{"compound": "Al2NP", "space_group": "No. 156", "method": "PET-OMAD-S (machine-learned potential)", "volume [Å³/atom]": 14.9}
{"compound": "gamma-GaSe", "space_group": "No. 160", "system": "(0001) biaxial strain, ε = +1.2%", "lab value": "unstrained GaSe (P63/mmc): volume 24.13 Å³/atom (diffraction)", "method": "PET-OMAD-S+D3(BJ) (machine-learned potential)", "volume [Å³/atom]": 23.2}
{"compound": "LiAg3O2", "space_group": "No. 224", "lab value": "LiAg3O2 (Ibam): volume 14.10 Å³/atom (diffraction)", "method": "DFT (r2SCAN)", "volume [Å³/atom]": 14.4}
{"compound": "MnSe", "space_group": "No. 225", "lab value": "volume 20.66 Å³/atom (diffraction)", "method": "DFT (r2SCAN)", "remark": "not the ground state", "volume [Å³/atom]": 20.5}
{"compound": "WTi2V2C5", "space_group": "R3m", "system": "+0.8% biaxial strain in the (0001) plane", "method": "DFT (PBE)", "volume [Å³/atom]": 9.9}
{"compound": "NiCd4", "space_group": "No. 139", "method": "DFT (r2SCAN)", "volume [Å³/atom]": 21.9}
{"compound": "TiMoN2", "space_group": "No. 187", "method": "DFT (PBE)", "volume [Å³/atom]": 9.9}
{"compound": "Ruddlesden-Popper Sr2ZrO4", "system": "(001) biaxial strain, ε = -1.5%", "method": "BLYP", "volume [Å³/atom]": 16.0}
{"compound": "SiGe", "space_group": "No. 160", "method": "DFT (r2SCAN)", "volume [Å³/atom]": 21.3}
{"compound": "SnGeSi2O8", "space_group": "No. 35", "system": "(001) biaxial strain, ε = -1%", "method": "DFT (PBEsol)", "volume [Å³/atom]": 9.1}
{"compound": "NaAg4Sn2", "space_group": "No. 166", "method": "SevenNet-0 (machine-learned potential)", "volume [Å³/atom]": 22.0}
{"compound": "VTaNbC3", "space_group": "No. 156", "method": "DFT-LDA", "volume [Å³/atom]": 10.1}
{"compound": "beta-quartz GeO2", "lab value": "GeO2 (P42/mnm): volume 9.26 Å³/atom (diffraction)", "method": "DFT-LDA", "volume [Å³/atom]": 15.6}
{"compound": "Zr2Ta3N5", "space_group": "No. 166", "method": "DFT (PBE)", "volume [Å³/atom]": 11.3}
{"compound": "Ti2W5", "space_group": "No. 69", "system": "uniaxially strained by +1.5% along [001]", "method": "DFT (PBEsol)", "volume [Å³/atom]": 15.8}
{"compound": "TaNb2TiN4", "space_group": "R3m", "method": "PET-MAD-S 1.6 (machine-learned potential)", "volume [Å³/atom]": 10.5}